Ta2RuRh (C2/m); r²SCAN; color coordinate L* 80; color coordinate a* 0.00; CIELAB b* 1; chroma in the CIE L*a*b* colour space 1
TlCeP2S6 (P21/c); r²SCAN; m(Ce) 1.00 Bohr magnetons
CuWO4 (P21/c); r2SCAN+U; largest sphere-integrated spin magnetisation 0.72 Bohr magnetons; energy by which the best altermagnetic configuration is favored over the best non-altermagnetic one -13 meV per magnetic atom [lab value: CuWO4 (P-1): ordered moment = 0.67 μB (for Cu)]
Pd8BAs2 (C2/m); r²SCAN; ε2^inter(3 eV) 13; ε2^inter(5 eV) 7.4
Ba2SrRuO6 (I4/m); r²SCAN; m(Ru) 1.07 Bohr magnetons
ScHfCoRh (F-43m); r²SCAN; Drude plasma frequency 4.28 eV; Fermi velocity vF (rms) 5.69 ×10⁵ m/s; ρ0 × λ 16.1 ×10⁻¹⁶ Ω m²; spin polarization of the current 92 %
FeNi5Pd12 (Cmmm); r²SCAN; mean atomic volume 13.7 A^3/atom
TiNbIn2 (P4/mmm); r²SCAN; number of electrons in occupied 5p states per In atom 2.3; centre of gravity of the occupied In 5p states with respect to the Fermi energy -3.41 eV